Calculated properties

crystal & space group & method & result & experiment \\
\hline
ErFe2Co3 & P6/mmm & r2SCAN meta-GGA & V/N 13.9 Å3/atom & - \\
CaAuBi & F-43m & r2SCAN, at 300 K with vibrations & r2SCAN volume at room temperature including vibrational effects 27.89 Å3/atom & volume 26.80 Å³/atom (diffraction) \\
Li5Ni5Sn2O12 & C2 & r2SCAN+U & net magnetization 0.00 μ_B/atom & - \\
LiMgAuSn(1 0 0) slab & F-43m & r2SCAN+rVV10 & surface energy γ 0.75 J m-2 & - \\
Sc4SbTe3 & I4/mmm & r2SCAN+rVV10 & calculated density 5.65 g/cm³; decomposition energy ΔE_d (compound minus competing phases) 50 meV per atom; E_coh 4.67 eV/atom; D(E_F) 0.58 per eV per atom & - \\
ZnBe3Se4 & P-43m & r2SCAN meta-GGA & G-modulus 47 GPa; tensile modulus 117 GPa & - \\
Zr3ZnN(0 1 0) slab & Cmcm & r2SCAN meta-GGA & surface energy γ 1.76 J m-2 & - \\
CdAlAsSe & Pmn21 & the study of doping limits (r2SCAN, against HSE06's band edges) & p-type doping limit relative to the valence band maximum 0.52 eV; n-type doping limit below the CBM -0.14 eV & - \\
Cu2ZnSiSe3S & Cm & r2SCAN meta-GGA & calculated density 5.02 g/cm³; decomposition energy ΔE_d (compound minus competing phases) 8 meV per atom; E_coh 3.59 eV/atom & - \\
ScAlTe3 & Ama2 & diffusion Monte Carlo on cohesion (with LDA's fixed nodes, against r2SCAN+rVV10) & DMC correction to the cohesive energy -0.13 eV/atom & - \\
ScNi4As2 & P42/mnm & PBEsol+DMFT at 600 K with a fixed double counting, paramagnetic & band gap of the paramagnetic state from DMFT 0.0 eV; DFT+DMFT mass enhancement factor 1.37; DMFT electronic specific heat coefficient per formula unit 12.3 mJ/(mol K²); max. local √⟨m_z²⟩ (DMFT) 0.99 μB; max. long-lived local moment m_z (DMFT, PM phase) 0.09 μB & - \\
Rb2SnO2 & P-1 & r2SCAN+rVV10 & calculated density 4.47 g/cm³; decomposition energy ΔE_d (compound minus competing phases) -12 meV per atom; E_coh 3.71 eV/atom & - \\